Simulation summary

| Formula | Symmetry | Theory | Remark | Result | lab value |
|---|---|---|---|---|---|
| CaCu2O3 | Pmmn | DFT-r2SCAN | - | gap slope with pressure 3.3 meV/GPa; computed gap slope with log volume -0.21 eV; computed least direct gap slope with log volume -0.34 eV; log moment slope with log volume -0.02; hydrostatic bulk modulus 64.2 GPa | - |
| Ni2O8Pt3 | C2/m | r2SCAN+U | - | gap slope with pressure 15.1 meV/GPa; computed gap slope with log volume -2.05 eV; computed least direct gap slope with log volume -1.94 eV; log moment slope with log volume 0.04; hydrostatic bulk modulus 135 GPa | - |
| potassium tetracyanopalladate(II) | P21/c | DFT-r2SCAN | - | gap slope with pressure -65.7 meV/GPa; computed gap slope with log volume 0.81 eV; computed least direct gap slope with log volume 0.81 eV; hydrostatic bulk modulus 12.4 GPa | - |
| CaMgMo2O8 | I-4m2 | DFT-r2SCAN | - | gap slope with pressure -3.2 meV/GPa; computed gap slope with log volume 0.28 eV; computed least direct gap slope with log volume 0.28 eV; hydrostatic bulk modulus 89.1 GPa | - |
| Ag2Cr2O6Pd | C2/m | r2SCAN+U | - | gap slope with pressure -3.9 meV/GPa; computed gap slope with log volume 0.47 eV; computed least direct gap slope with log volume -1.28 eV; log moment slope with log volume 0.18; hydrostatic bulk modulus 121 GPa | - |
| BaAg6F12 | R-3m | DFT-r2SCAN | - | gap slope with pressure -16.4 meV/GPa; computed gap slope with log volume 0.81 eV; computed least direct gap slope with log volume 1.36 eV; log moment slope with log volume -1.64; hydrostatic bulk modulus 49.2 GPa | - |
| Cl3CsLi2 | Pbcn | r2SCAN+rVV10 | - | gap slope with pressure 197 meV/GPa; computed gap slope with log volume -4.17 eV; computed least direct gap slope with log volume -4.17 eV; hydrostatic bulk modulus 21.1 GPa | - |
| BaS6Te3 | Cmc21 | r2SCAN+rVV10 | - | gap slope with pressure -69.5 meV/GPa; computed gap slope with log volume 1.60 eV; computed least direct gap slope with log volume 1.16 eV; hydrostatic bulk modulus 23.0 GPa | - |
| CuOSSc | R-3m | DFT-r2SCAN | - | gap slope with pressure 18.0 meV/GPa; computed gap slope with log volume -2.41 eV; computed least direct gap slope with log volume -2.20 eV; hydrostatic bulk modulus 133 GPa | - |
| Rb3Au3Cl8 | C2/c | r2SCAN+rVV10 | - | gap slope with pressure -106 meV/GPa; computed gap slope with log volume 2.09 eV; computed least direct gap slope with log volume 2.09 eV; hydrostatic bulk modulus 19.7 GPa | - |
| Ba2O6PdTi | Fm-3m | DFT-r2SCAN | - | gap slope with pressure 19.0 meV/GPa; computed gap slope with log volume -3.23 eV; computed least direct gap slope with log volume -3.25 eV; hydrostatic bulk modulus 170 GPa | - |
| GeO8Zr3 | I-42m | DFT-r2SCAN | - | gap slope with pressure 8.2 meV/GPa; computed gap slope with log volume -1.77 eV; computed least direct gap slope with log volume -3.28 eV; hydrostatic bulk modulus 217 GPa | - |
| tin selenohypodiphosphate | Pc | r2SCAN+rVV10 | - | gap slope with pressure -154 meV/GPa; computed gap slope with log volume 3.22 eV; computed least direct gap slope with log volume 2.87 eV; hydrostatic bulk modulus 20.9 GPa | - |
| SrTe3O8 | P42/m | DFT-r2SCAN | - | gap slope with pressure 44.4 meV/GPa; computed gap slope with log volume -4.16 eV; computed least direct gap slope with log volume -4.41 eV; hydrostatic bulk modulus 93.5 GPa | - |
| barium arsenide | P-3m1 | r2SCAN+rVV10 | - | gap slope with pressure -86.6 meV/GPa; computed gap slope with log volume 2.87 eV; computed least direct gap slope with log volume 2.99 eV; hydrostatic bulk modulus 33.1 GPa | - |
| arsenopyrite-type FeSSb | - | DFT-r2SCAN | - | gap slope with pressure 9.1 meV/GPa; computed gap slope with log volume -1.17 eV; computed least direct gap slope with log volume -1.19 eV; hydrostatic bulk modulus 128 GPa | - |
| BaCuF5 | Imma | DFT-r2SCAN | - | gap slope with pressure -12.8 meV/GPa; computed gap slope with log volume 0.82 eV; computed least direct gap slope with log volume 0.36 eV; log moment slope with log volume -0.08; hydrostatic bulk modulus 64.2 GPa | - |
| Cl9KW3 | P-31m | r2SCAN+U | - | gap slope with pressure -28.5 meV/GPa; computed gap slope with log volume 0.40 eV; computed least direct gap slope with log volume 0.27 eV; log moment slope with log volume 0.65; hydrostatic bulk modulus 14.2 GPa | - |
| Ca2HgAs2 | Cmc21 | r2SCAN+rVV10 | - | gap slope with pressure 35.6 meV/GPa; computed gap slope with log volume -1.56 eV; computed least direct gap slope with log volume -1.56 eV; hydrostatic bulk modulus 43.8 GPa | - |
| ordered Cd0.5Zn0.5Se | Cm | r2SCAN+rVV10 | - | gap slope with pressure 47.5 meV/GPa; computed gap slope with log volume -2.87 eV; computed least direct gap slope with log volume -2.87 eV; hydrostatic bulk modulus 60.4 GPa | - |
| Ca2O6TiV | P21/c | r2SCAN+U | - | gap slope with pressure -12.6 meV/GPa; computed gap slope with log volume 2.39 eV; computed least direct gap slope with log volume 0.92 eV; log moment slope with log volume 0.40; hydrostatic bulk modulus 190 GPa | - |
| zircon-type samarium(III) arsenate | - | DFT-r2SCAN | 4f levels left out | gap slope with pressure 43.2 meV/GPa; computed gap slope with log volume -5.73 eV; computed least direct gap slope with log volume -5.73 eV; hydrostatic bulk modulus 132 GPa | - |
| AgBi(SeO4)2 | I-4 | DFT-r2SCAN | - | gap slope with pressure 16.2 meV/GPa; computed gap slope with log volume -1.59 eV; computed least direct gap slope with log volume -1.38 eV; hydrostatic bulk modulus 98.4 GPa | - |
| MgScAlO4 | Imma | DFT-r2SCAN | - | gap slope with pressure 17.7 meV/GPa; computed gap slope with log volume -3.32 eV; computed least direct gap slope with log volume -3.32 eV; hydrostatic bulk modulus 187 GPa | MgScAlO4 (rhombohedral YbFe2O4-type layered, R-3m): bulk modulus = 143 GPa (300 K, high-pressure synchrotron powder XRD) |
| Zr3WN6 | Cmc21 | DFT-r2SCAN | - | gap slope with pressure -13.5 meV/GPa; computed gap slope with log volume 2.50 eV; computed least direct gap slope with log volume 3.15 eV; hydrostatic bulk modulus 186 GPa | - |
| AgK2S4Ta | Fddd | r2SCAN+rVV10 | - | gap slope with pressure -20.0 meV/GPa; computed gap slope with log volume 0.42 eV; computed least direct gap slope with log volume 0.42 eV; hydrostatic bulk modulus 21.0 GPa | - |
| Fe3(BO3)F3 | P63/m | r2SCAN+U | - | gap slope with pressure 13.8 meV/GPa; computed gap slope with log volume -1.41 eV; computed least direct gap slope with log volume -1.34 eV; log moment slope with log volume 0.03; hydrostatic bulk modulus 102 GPa | - |
| BaSb | P-6m2 | r2SCAN+rVV10 | - | gap slope with pressure 7.2 meV/GPa; computed gap slope with log volume -0.22 eV; hydrostatic bulk modulus 30.0 GPa | - |
| KS8V5 | Cm | DFT-r2SCAN | - | gap slope with pressure 0.0 meV/GPa; computed gap slope with log volume 0.00 eV; computed least direct gap slope with log volume 0.10 eV; log moment slope with log volume 0.45; hydrostatic bulk modulus 63.5 GPa | - |
| Na3Cr(PO4)2 | C2/m | r2SCAN+U | - | gap slope with pressure 29.1 meV/GPa; computed gap slope with log volume -2.63 eV; computed least direct gap slope with log volume -2.61 eV; log moment slope with log volume 0.07; hydrostatic bulk modulus 90.3 GPa | - |
| Bi2Ca4O9 | P-3c1 | DFT-r2SCAN | - | gap slope with pressure 35.8 meV/GPa; computed gap slope with log volume -3.90 eV; computed least direct gap slope with log volume -3.52 eV; hydrostatic bulk modulus 109 GPa | - |
| Ca5FP3 | P63/mcm | DFT-r2SCAN | - | gap slope with pressure -31.5 meV/GPa; computed gap slope with log volume 1.77 eV; computed least direct gap slope with log volume 1.64 eV; hydrostatic bulk modulus 56.1 GPa | - |